Computed values

Compound & Space group & Case & Method & Remark & Calculated band gap E$_g$ [eV] & measured \\
\hline
MgY2Se4 & Fmm2 & - & B3PW91 & doubtful: a label or description may not fit the structure that was computed & 0.84 & - \\
Mo$_3$Ru$_2$ & R$\bar{3}$m, No. 166 & - & hybrid DFT (HSE06) & - & 0.00 & - \\
A15 Nb3Al & Pm-3n & at 3 GPa & hybrid DFT (HSE06) & - & 0.00 & Nb3Al (Pm-3n) at ambient pressure: band gap 0 eV (a metal, no gap) \\
In$_2$B$_3$P$_4$Sb & Cm, No. 8 & - & hybrid DFT (HSE06) & - & 0.54 & - \\
CaAl2S4 & I4/m & - & hybrid DFT (HSE06) & - & 4.61 & CaAl2S4 (Fddd): band gap 4.83 eV (single crystal, 13 K, optical absorption) \\
Ti$_3$VAl$_2$N$_2$ & P$\bar{3}$m1, No. 164 & P$\bar{3}$m1 atomic arrangement with 17% mixed pairs & TASK & - & 0.00 & - \\
RuAsSe & P2$_1$, No. 4 & under biaxial strain of +1% in the (001) plane & GLLB-SC & - & 1.42 & - \\
AlGa3S4Br4 & Cm & - & HSE06+D3 & - & 3.54 & - \\
VSn$_3$S$_5$Se$_3$ & Cm, No. 8 & - & hybrid DFT (HSE06) & - & 0.63 & - \\
B1 AlN & - & -2% [110] uniaxial strain & HSE12 & - & 6.57 & unstrained AlN (wurtzite, P63mc): band gap 6.0 eV (300 K) \\
Hf3TiPt6 & Amm2 & +1% biaxial strain in the (001) plane & mBEEF & - & 0.00 & - \\
RbCdBiBr$_6$ & P312, No. 149 & - & DFT (LDA) & doubtful: it relaxed to a cell whose proportions differ from the given one's by over 8% & 3.20 & - \\